Calculated properties

Compound  Symmetry  System  Functional  Remark  Result  experiment
HfCu$_{2}$  P6/mmm, No. 191  +2.25% (0001) biaxial strain  DFT (PBEsol)  doubtful  strain energy 10.41 meV atom⁻¹  -
CaBi$_{2}$ZrO$_{6}$  R3, No. 146  under 6 GPa  DFT (PBEsol)  -  mean atomic volume 13.9 Å³/atom  -
Zn$_{4}$S$_{3}$Te  R3m, No. 160  -  DFT (PBEsol)  without LO-TO splitting  maximum zone-center phonon frequency (no LO-TO splitting) 333 cm-1  -
SrTaIr  P4/nmm, No. 129  -  HSE12s  -  calculated band gap E$_{g}$ 0.00 eV  -
KBr$_{2}$  C2/m, No. 12  +4.5% (100) biaxial strain  HSE06 hybrid DFT  -  calculated band gap E$_{g}$ 3.36 eV  -
Nb$_{3}$V  Cmcm, No. 63  -  r2SCAN meta-GGA  -  average DOS within approximately ±0.2 eV of the Fermi level 1.412 states/eV per atom  -
CsCl-type RuSi  -  ε = -3.6% along [111], all other strain components zero  PET-OMAD-S (machine-learned potential)  without LO-TO splitting  maximum zone-center phonon frequency (no LO-TO splitting) 333 cm-1  -
BaSrCa$_{2}$O$_{2}$Te$_{2}$  P3m1, No. 156  +3.6% (0001) biaxial strain  HSE06 hybrid DFT  -  calculated direct band gap 3.188 eV  -
PtAg$_{3}$  Pm$\bar{3}$m, No. 221  under 4 GPa  DFT (PBEsol)  -  mean Fermi velocity ⟨v$_{F}$⟩ 8.099 10⁵ m/s  -
SnSiO$_{3}$  R$\bar{3}$, No. 148  -  DFT (PBEsol)  -  hole effective mass (harmonic mean over directions) 0.448 m_e; arithmetic mean of the Voigt and Reuss shear moduli 39.63 GPa; E$_{Hill}$ 93.74 GPa; elastic stiffness constant C$_{11}$ 247.7 GPa; elastic stiffness constant C$_{12}$ 69.86 GPa  -
w-BN  P63mc  -1.2% uniaxial strain along [1-100]  DFT (PBEsol)  -  calculated band gap E$_{g}$ 4.84 eV  unstrained BN (hexagonal, P63/mmc): band gap = 5.9 eV (direct)
Na3TeF  Pm-3m  at 6 GPa  DFT-LDA  -  mean atomic volume 16.9 Å³/atom  -
RbSrBiBr$_{6}$  P312, No. 149  -  r2SCAN+D3(BJ)  doubtful: it includes the strain energy of another functional's geometry  formation energy -1.82 eV per atom  -
Ti$_{2}$Nb$_{4}$C$_{3}$  P$\bar{3}$m1, No. 164  -  PET-OMAD-S (machine-learned potential)  -  formation energy -0.61 eV per atom  -
Co$_{2}$AgAl  P3m1, No. 156  uniaxial [1$\bar{1}$00] strain of +2%  SevenNet-l3i5 (machine-learned potential)  -  strain energy 1.654 meV atom⁻¹; uniaxial stress (tension positive) 1.927 GPa  -
MoRu  Pm$\bar{3}$m, No. 221  -  DFT (PBEsol)  -  net spin moment 0.12 μB per atom  -
In3Al2P2As3  R3m  -  HSE06 hybrid DFT  without LO-TO splitting  maximum zone-center phonon frequency (no LO-TO splitting) 438 cm-1  -
CuSi$_{2}$P$_{3}$  Imm2, No. 44  -  PBEsol+D3(BJ)  -  mean atomic volume 17.3 Å³/atom  -
ferroelectric LiNbO3  R3c  +1.2% uniaxial strain along [0001]  PET-OMat-S (machine-learned potential)  -  strain energy 0.796 meV atom⁻¹; uniaxial stress (tension positive) 2.003 GPa  -
Lu2Sc2S3O4  Amm2  -  optB86b-vdW  doubtful: it includes the strain energy of another functional's geometry  formation energy referenced to the Amm2 phases of Lu$_{4}$S$_{3}$O$_{4}$ and Sc$_{4}$S$_{3}$O$_{4}$ -1.032 meV atom⁻¹  -
Cd$_{2}$HgMgS$_{4}$  Pmm2, No. 25  -  PET-OMat-S (machine-learned potential)  -  arithmetic mean of the Voigt and Reuss shear moduli 17.58 GPa; E$_{Hill}$ 47.45 GPa; Hill-averaged Poisson ratio 0.350; longitudinal wave velocity of the polycrystalline aggregate 4.024 km s⁻¹; transverse sound velocity v$_{t}$ of the polycrystalline aggregate 1.934 km s⁻¹; Θ$_{D}$ (elastic) 219.8 K  -
MgBe$_{3}$H$_{4}$F$_{4}$  C2, No. 5  -  r2SCAN meta-GGA  doubtful: the cell and its end members may not have kept one structure  formation energy referenced to the I212121 phases of BeHF and MgHF 0.624 meV atom⁻¹  -
TiPtAl$_{2}$  P4/mmm, No. 123  -  PBEsol+DMFT  -  largest long-lived d-shell local moment in the paramagnetic state 0.174 Bohr magnetons; largest instantaneous d-shell magnetic moment 1.639 Bohr magnetons; quasiparticle mass renormalization 1.142  -
Sc$_{4}$Cu$_{4}$O$_{4}$SSe$_{3}$  P4mm, No. 99  -  DFT (PBEsol)  doubtful  hole effective mass (harmonic mean over directions) 0.551 m_e  -
LiCu$_{3}$SSe  P3m1, No. 156  -  r2SCAN meta-GGA  -  mass density 4.156 g/cm3; mean nearest-neighbour distance 2.340 Å; lattice constant a 4.973 Å; unit-cell parameter c 5.757 Å; mean distance between the lithium site and the 6 closest atoms 3.100 Å  -
V2W2CN  I-4m2  -  SevenNet-l3i5 (machine-learned potential)  without LO-TO splitting  maximum zone-center phonon frequency (no LO-TO splitting) 824 cm-1  -
AgHg2AlSe2S2  Cm  -  DFT (PBEsol)  -  frequency of the lowest Γ-point optical mode (negative values denote imaginary frequencies) 20.77 cm-1  -
MgAlB$_{4}$  P6/mmm, No. 191  -  DFT-LDA  -  calculated band gap E$_{g}$ 0.00 eV  MgAlB4 (phase not stated): band gap = 0 eV (a metal, no gap)
Hf2Mo  P4/mmm  on the lattice of Ta2Mo  DFT (PBEsol)  -  ρ$_{0}$ × λ (∥ c) 9.168 10⁻¹⁶ Ω m²  -
Sc$_{2}$SiGe  Amm2, No. 38  under +3.38% shear between [010] and [001]  PET-OMAD-S (machine-learned potential)  without LO-TO splitting  maximum zone-center phonon frequency (no LO-TO splitting) 340 cm-1  -
BaGa$_{2}$H$_{6}$  R3m, No. 160  -  r2SCAN+D3(BJ)  without LO-TO splitting  maximum zone-center phonon frequency (no LO-TO splitting) 1846 cm-1  -
delafossite PdCoO$_{2}$  -  under 7.5 GPa  r2SCAN meta-GGA  -  average DOS within approximately ±0.2 eV of the Fermi level 0.113 states/eV per atom; free-carrier plasma energy averaged over all directions 3.912 eV; bare in-plane plasma frequency ω$_{p}$,ab 4.789 eV; direction-averaged ρλ 22.82 10⁻¹⁶ Ω m²; ab-plane ρ × λ 15.23 10⁻¹⁶ Ω m²  PdCoO2 (R-3m): plasma energy = 0.285 eV (along c, at room temperature, from a fit to reflectance spectra, on a single crystal), plasma energy = 4.13 eV (in the basal plane, at 295 K, from the optical conductivity, on a single crystal)